First-principles data

Compound  Space group  System  Method  Remark  Result  expt.
4H-germanium  -  (0001) plane strained biaxially by -1%  DFT-PBEsol  -  atomic volume 22.6 Å³ per atom  unstrained Ge (Fd-3m): volume 22.63 Å³/atom (diffraction)
FeAl  Pm-3m  -  CHGNet 0.3.0 (machine-learned potential)  -  atomic volume 11.8 Å³ per atom  volume 12.32 Å³/atom (diffraction)
lanthanum niobate  P-4m2, No. 115  -  revPBE  doubtful: it includes the strain energy of another functional's geometry  enthalpy of formation -2.64 eV/atom  -
mercuric bromide  P4_2/nmc, No. 137  -  rev-vdW-DF2  -  atomic volume 33.3 Å³ per atom  HgBr2 (Cmc21): volume 32.73 Å³/atom (diffraction)
HfPdO3  R-3, No. 148  +3% strain along the [0001] axis, no transverse cell relaxation  PET-OMAD-S (machine-learned potential)  -  total energy per atom referenced to zero strain 5.415 meV per atom; stress along the uniaxial loading direction (positive for tension) 4.653 GPa  -
ordered NaMg0.5Zn0.5As  P-4m2, No. 115  (001) plane strained biaxially by +1%  HSE06@PBE  -  computed direct gap E_g,dir 1.284 eV  -
Ag4NaCl5  C2/m, No. 12  -  PET-MAD-S 1.6 (machine-learned potential)  without LO-TO splitting  highest optical phonon frequency at Γ 196 cm⁻¹  -
SnGa  Imm2, No. 44  -  SevenNet-l3i5 (machine-learned potential)  doubtful: it relaxed to a cell whose proportions differ from the given one's by over 8%  atomic volume 23.7 Å³ per atom  -
NaSb  P6_3/mmc, No. 194  NiAs-type before relaxation  PBE+D3  doubtful  average Fermi velocity 3.472 10⁵ m/s  -
Sr2ZrRuO6  P4/mmm  -1% uniaxial strain along [001]  DFT-PBEsol  -  atomic volume 12.9 Å³ per atom  -
cadmium metastannate  C2/m, No. 12  -  DFT-PBEsol  doubtful  harmonic mean of the directional hole effective masses 1.317 m₀  -
Sn2GeSiO8  Cmmm  -  DFT-PBEsol  -  harmonic mean of the directional hole effective masses 1.364 m₀; G_H 116.6 GPa; E_VRH 298.4 GPa; Poisson's ratio (Voigt–Reuss–Hill average) 0.280; longitudinal sound velocity v_l (polycrystalline) 7.826 km/s  -
InGa4AlN6  P3m1  -  mBJ  -  electron effective mass m* 0.28 m₀  -
h-scandium nitride  -  -  DFT-PBEsol  doubtful  static ε_r 34.6  ScN (Fm-3m): static permittivity 29.5 (film, spectroscopic ellipsometry)
SnSi5  I-4m2, No. 119  -3.6% axial strain in the [100] direction  DFT-PBEsol  -  c-axis length 17.10 Å; D_calc 3.305 g/cm3; ⟨d_NN⟩ 2.382 Å; shortest Sn nearest-neighbour distance 2.530 Å; d_max from Sn to its first coordination shell 2.540 Å; mean strain normal to the load axis 0.825 %  -
GaSb3As4  R3m, No. 160  -  MACE-MPA-0 (machine-learned potential)  -  atomic volume 31.9 Å³ per atom  -
Ti2CN  P4/mmm, No. 123  -  PET-MAD-S 1.6 (machine-learned potential)  -  enthalpy of formation -1.55 eV/atom  -
Mn7Nb2Ti3  P-3m1, No. 164  -  DFT-PBE  -  atomic volume 13.5 Å³ per atom  -
NbYSe2Te2  P-6m2, No. 187  under 8 GPa pressure  LDA (VWN)  -  computed bandgap energy 0.00 eV  -
PbGe2SiS5  Cm, No. 8  -  PET-OMat-S (machine-learned potential)  -  atomic volume 23.0 Å³ per atom  -
ordered GaSe0.75S0.25  P3m1, No. 156  (0001) plane strained biaxially by +1%  PBE+D3(BJ)  -  electron effective mass m* 0.12 m₀  -
manganese arsenide  Fm-3m, No. 225  -  DFT-PBE  -  density of states within about 0.2 eV of the Fermi energy 0.617 states/eV per atom; average Fermi velocity 6.336 10⁵ m/s; spin polarisation in the vicinity of the Fermi level -11.06 %; maximum spin magnetic moment on a single atom 3.336 μ_B  MnAs (P63/mmc): ordered moment 3.3 μB (for Mn, at 4 K, by neutron diffraction)
lithium iron(III) oxide  P6_3mc, No. 186  -  MACE-MPA-0 (machine-learned potential)  not the ground state  atomic volume 9.9 Å³ per atom  -
NbTa2CN2  Pm, No. 6  -  DFT-PBEsol  -  atomic volume 11.5 Å³ per atom  -
InSbSe2Te  -  sheet  DFT-PBEsol  -  electron effective mass m* 0.25 m₀  -
CuNi  Pm-3m, No. 221  -  RPBE  doubtful  density of states within about 0.2 eV of the Fermi energy 1.211 states/eV per atom; spin polarisation in the vicinity of the Fermi level -46.18 %  -
W2SeO9  P4/mmm  -  MACE-MPA-0 (machine-learned potential)  -  atomic volume 14.0 Å³ per atom  -
Ge2Bi2Te5  Cm, No. 8  -  DFT-PBEsol  -  atomic volume 31.3 Å³ per atom  -
zirconium silicate  F-43m, No. 216  using the GeSiO4 cell parameters  DFT-PBEsol  -  lowest zone-center optical phonon frequency (negative if imaginary) -321.6 cm⁻¹  -
AuCu3O2  R-3m  at 2.5 GPa  HSE03  -  computed bandgap energy 1.54 eV  -
Ti2Zr  P6/mmm, No. 191  (0001) plane strained biaxially by +0.5%  DFT-PBEsol  without LO-TO splitting  highest optical phonon frequency at Γ 190 cm⁻¹  -
Ni2PdRu2Si10  R3m, No. 160  -  DFT-r2SCAN  -  computed bandgap energy 0.00 eV  -